GGA-PBE run on FePtNi6 (space group Pmm2) finished: volume = 11.7 Å³ per atom
GGA-PBEsol run on Ru (ruthenium metal) (space group No. 225) finished: bulk modulus = 343 GPa [observed: Ru (P63/mmc): bulk modulus 316 GPa]
MACE-MPA-0 (machine-learned potential) run on CoS2 (space group Pa-3), at 3 GPa finished: volume = 13.3 Å³ per atom [observed: CoS2 (Pa-3) at ambient pressure: volume 14.16 Å³/atom (295 K, diffraction)]
GGA-PBEsol run on InN2Sc (space group No. 123) (remark: without LO-TO splitting) finished: highest zone-center phonon frequency = 510 cm⁻¹